First-principles data

| Formula | Symmetry | Case | Functional | Remark | Result | experiment |
|---|---|---|---|---|---|---|
| ZnMgBr2I2 | Pmm2 | - | DFT (LDA) | - | E_f -1.25 eV/atom | - |
| calcium manganese oxide (Ca₃MnO₄) | No. 12 | (010) plane strained biaxially by +1% | DFT (PBEsol) | - | cell volume per atom 13.0 Å3/atom | - |
| HfZr3SSe7 | P3m1 | - | PET-OMat-S+D3(BJ) (machine-learned potential) | - | frequency of the lowest Γ-point optical mode (negative values denote imaginary frequencies) 20.33 cm⁻¹ | - |
| L12 PdFe₃ | - | optimized at 3 GPa from an initial P4/mmm cell | MEAM (force field) | - | enthalpy difference with respect to the Pm-3m structure 0.00 meV per atom | - |
| antiperovskite AlGd₃C | - | - | DFT (LDA) | - | magnetization M 4.25 μB/atom | - |
| GeHf₂N₄ | No. 11 | - | PET-OMAD-S+D3(BJ) (machine-learned potential) | - | cell volume per atom 14.2 Å3/atom | - |
| HfZrO4 | Pmmn | +0.8% uniaxial strain along [100] | DFT (PBEsol) | doubtful | hole conductivity effective mass (directional harmonic mean) 1.171 m_e | - |
| Sr2FeSO6 | Fm-3m | - | DFT (PBE) | - | density of electronic states g(E) within roughly 0.2 eV on either side of the Fermi level 0.427 states/eV per atom; spin polarization near E_F -96.79 %; maximum spin magnetic moment on a single atom 3.456 μB | - |
| magnesium tin oxide (MgSnO₂) | No. 6 | - | rev-vdW-DF2 | - | theoretical smallest direct gap 1.843 eV | - |
| Mn₂Cu₂AsSb | No. 99 | - | SevenNet-l3i5 (machine-learned potential) | not the ground state | cell volume per atom 15.6 Å3/atom | - |
| tetragonal Pt₂Si | - | uniaxial strain ε = +1% along [001] | DFT (PBE) | - | frequency of the lowest Γ-point optical mode (negative values denote imaginary frequencies) 123.2 cm⁻¹ | - |
| nickel silicide (NiSi) | No. 59 | uniaxial strain ε = -2.4% along [010] | DFT (PBE) | - | cell volume per atom 11.8 Å3/atom | unstrained NiSi (Pnma): volume = 12.10 Å³/atom (diffraction) |
| Ga₃Te₂S | No. 164 | P3m1 ordered phase, 17% dissimilar pairs | SCAN | doubtful: it includes the strain energy of another functional's geometry | energy relative to the P-3m1 ordering with 33% unlike pairs -12.93 meV per atom | - |
| TiZrHfSiO₈ | No. 3 | (100) plane strained biaxially by -2% | DFT (PBEsol) | - | electron effective mass 0.98 m_e | - |
| diamond cubic Si | No. 227 | - | SCC-DFTB (tight binding) | - | incompressibility 98 GPa | bulk modulus = 98 GPa (cubic diamond, 298 K) |
| CdI2-type HfS₂ | - | (0001) plane strained biaxially by -2.4% | PBE+D3(BJ) | - | ε(0) 32.0 | unstrained HfS2 (CdI2 type, P-3m1): static permittivity = 23.1 (in the basal plane, 298 K, from oscillator fit to reflectance, infrared reflectance) |